Calculations on a sheet of HgPSe2S with PBEsol yield a valence band maximum below the vacuum level of 5.80 eV. Calculations on MgI₂ (space group P6₃mc) with PBEsol+D3 yield a V/N of 33.3 Å3/atom. As measured, MgI2 (P-3m1) has a volume of 34.18 Å³/atom (150 K, diffraction). Calculations on In₄Ga₄P₅As₃ (space group Cm) (+1.6% uniaxial strain along [010], other dimensions held) with HSE06 yield a computed VBM–CBM gap of 0.95 eV. Calculations on Mg2AlNbS6 (space group R3) with PBE yield a V/N of 20.4 Å3/atom. Calculations on NiO (space group P4₂/mmc) with rigid-ion Morse (force field) yield a lowest optical phonon frequency at Γ (imaginary shown as negative) of 99.33 cm⁻¹. Calculations on LuYAl₂O₆ (space group R32) with HSE06@PBE yield a computed VBM–CBM gap of 7.26 eV. With PBE, we obtain for TiCrN₂ (space group P3m1) (+0.75% uniaxial strain along [0001]) a net spin moment of 0.55 Bohr magnetons per atom. Calculations on CoFe (space group Pm-3m) with PBE yield a Θ_D (elastic) of 495.4 K.